ε-Au3In: theory against experiment

Volume: expt.: 17.98 Å³/atom (diffraction) | calculated: HSE12s 18.44 Å³/atom; DFT-LDA 17.55 Å³/atom; r2SCAN+rVV10 18.06 Å³/atom; DFT (PBEsol) 17.9 Å³/atom; r2SCAN meta-GGA 18.4 Å³/atom; DFT (PBE) 19.04 Å³/atom; TM 17.94 Å³/atom; PET-OMAD-S (machine-learned potential) 17.85 Å³/atom; HSE06 hybrid DFT 18.42 Å³/atom; mBEEF 17.88 Å³/atom; MACE-MPA-0 (machine-learned potential) 19 Å³/atom; r2SCAN+D3(BJ)-ATM 18.22 Å³/atom; r2SCAN+SOC 18.23 Å³/atom; MS0 17.69 Å³/atom